DFT results

- cristobalite-type BAsO4 (I-4): r2SCAN shear modulus 47.0 GPa, Young's modulus 111 GPa, Poisson ratio 0.18, density 3.63 g/cm³, hydrostatic bulk modulus 55.5 GPa, universal anisotropy index 0.88; vs measured: density = 3.64 g/cm³, bulk modulus = 49 GPa (powder, high-pressure X-ray diffraction)
- ZrTa2Mn3 (P4/mmm): r2SCAN shear modulus 95.6 GPa, Young's modulus 249 GPa, Poisson ratio 0.30, density 11.6 g/cm³, hydrostatic bulk modulus 209 GPa, universal anisotropy index 0.68
- LiRuSn4 (I4/mcm): r2SCAN shear modulus 53.4 GPa, Young's modulus 131 GPa, Poisson ratio 0.22, density 7.80 g/cm³, hydrostatic bulk modulus 78.4 GPa, universal anisotropy index 0.20
- Mg4PtSn (C2/c): r2SCAN shear modulus 14.9 GPa, Young's modulus 39.7 GPa, Poisson ratio 0.33, density 5.20 g/cm³, hydrostatic bulk modulus 32.7 GPa, universal anisotropy index 4.5
- C11H17NO9Zn (P1): r2SCAN+rVV10 shear modulus 6.7 GPa, Young's modulus 18.2 GPa, Poisson ratio 0.35, density 1.74 g/cm³, hydrostatic bulk modulus 18.9 GPa, universal anisotropy index 3.3
- Ta2CTeSe (P3m1): r2SCAN+rVV10 shear modulus 49.6 GPa, Young's modulus 120 GPa, Poisson ratio 0.21, density 10.5 g/cm³, hydrostatic bulk modulus 56.7 GPa, universal anisotropy index 3.4
- Y3InN (Pm-3m): r2SCAN shear modulus 69.8 GPa, Young's modulus 167 GPa, Poisson ratio 0.20, density 5.90 g/cm³, hydrostatic bulk modulus 92.1 GPa, universal anisotropy index 0.00
- Rh2IrGa8 (C2/m): r2SCAN shear modulus 49.4 GPa, Young's modulus 132 GPa, Poisson ratio 0.33, density 9.17 g/cm³, hydrostatic bulk modulus 130 GPa, universal anisotropy index 0.23
- Cu2ScF8 (C2/m): r2SCAN shear modulus 34.6 GPa, Young's modulus 90.6 GPa, Poisson ratio 0.31, density 4.13 g/cm³, hydrostatic bulk modulus 75.5 GPa, universal anisotropy index 1.7
- Sc5CoNi4 (P4/mmm): r2SCAN shear modulus 51.5 GPa, Young's modulus 134 GPa, Poisson ratio 0.30, density 5.52 g/cm³, hydrostatic bulk modulus 112 GPa, universal anisotropy index 0.03
- Ta4CS5 (C2/m): r2SCAN shear modulus 66.2 GPa, Young's modulus 161 GPa, Poisson ratio 0.22, density 8.63 g/cm³, hydrostatic bulk modulus 91.9 GPa, universal anisotropy index 0.45
- Ir2S3 (Pbcn): r2SCAN shear modulus 107 GPa, Young's modulus 270 GPa, Poisson ratio 0.26, density 10.1 g/cm³, hydrostatic bulk modulus 191 GPa, universal anisotropy index 0.19; vs measured: density = 10.2 g/cm³ (orthorhombic, 298 K)
- TiPt4Zn2Ga (P4/mmm): r2SCAN shear modulus 46.2 GPa, Young's modulus 129 GPa, Poisson ratio 0.39, density 14.5 g/cm³, hydrostatic bulk modulus 199 GPa, universal anisotropy index 11
- Ca4Au5In (P4/mmm): r2SCAN shear modulus 16.4 GPa, Young's modulus 44.9 GPa, Poisson ratio 0.37, density 9.15 g/cm³, hydrostatic bulk modulus 58.0 GPa, universal anisotropy index 0.35
- Y4InSe3 (I4/mmm): r2SCAN+rVV10 shear modulus 44.4 GPa, Young's modulus 111 GPa, Poisson ratio 0.25, density 5.82 g/cm³, hydrostatic bulk modulus 73.6 GPa, universal anisotropy index 1.3
- ScMg2Rh4In (P4/mmm): r2SCAN shear modulus 72.3 GPa, Young's modulus 186 GPa, Poisson ratio 0.29, density 8.27 g/cm³, hydrostatic bulk modulus 147 GPa, universal anisotropy index 0.07
- CuMnAsS4 (Imma): r2SCAN shear modulus 36.4 GPa, Young's modulus 94.8 GPa, Poisson ratio 0.30, density 4.22 g/cm³, hydrostatic bulk modulus 80.5 GPa, universal anisotropy index 0.51
- LaNi2Cu4 (I4/mmm): r2SCAN shear modulus 45.3 GPa, Young's modulus 122 GPa, Poisson ratio 0.34, density 8.61 g/cm³, hydrostatic bulk modulus 128 GPa, universal anisotropy index 0.69
- Ti5Sn3Si (P63/mcm): r2SCAN shear modulus 83.8 GPa, Young's modulus 204 GPa, Poisson ratio 0.22, density 6.45 g/cm³, hydrostatic bulk modulus 121 GPa, universal anisotropy index 0.02
- Y5Ru4Cu (P4/mmm): r2SCAN shear modulus 45.0 GPa, Young's modulus 118 GPa, Poisson ratio 0.31, density 7.64 g/cm³, hydrostatic bulk modulus 105 GPa, universal anisotropy index 0.31
- YP2 (P21/c): r2SCAN shear modulus 60.7 GPa, Young's modulus 148 GPa, Poisson ratio 0.22, density 4.21 g/cm³, hydrostatic bulk modulus 87.0 GPa, universal anisotropy index 0.07
- LaNi4Ga (Cmmm): r2SCAN shear modulus 58.8 GPa, Young's modulus 155 GPa, Poisson ratio 0.31, density 8.43 g/cm³, hydrostatic bulk modulus 138 GPa, universal anisotropy index 0.38
- Ni2Si (Cmcm): r2SCAN shear modulus 50.9 GPa, Young's modulus 142 GPa, Poisson ratio 0.39, density 7.58 g/cm³, hydrostatic bulk modulus 222 GPa, universal anisotropy index 7.7; vs measured: Ni2Si (Pnma): Young's modulus = 160.88 GPa; Ni2Si (orthorhombic Pbnm, Pnma): bulk modulus = 147 GPa (x-ray diffraction); Ni2Si (orthorhombic, Pnma): density = 7.23 g/cm³
- Ca8AuSb5 (I-4): r2SCAN+rVV10 shear modulus 23.6 GPa, Young's modulus 59.6 GPa, Poisson ratio 0.26, density 4.52 g/cm³, hydrostatic bulk modulus 41.7 GPa, universal anisotropy index 0.39